We ran GGA-PBE on M'-yttrium orthotantalate (under uniaxial strain of +1% in the [010] direction) and found that its unit cell dimension a is 5.138 Å, its b-axis length is 5.595 Å, its lattice constant c is 5.324 Å, its density is 7.289 g/cc, its average nearest-neighbor distance is 1.990 Å and its minimum first-shell coordination distance d_min of O is 1.887 Å. In experiments on YTaO4 (M' monoclinic, P2/c), the density is 7.55 g/cm³ (lightly doped phosphor). In experiments on YTaO4 (P2/c), a = 5.11, c = 5.292 Å (XRD, on the paper's own axes).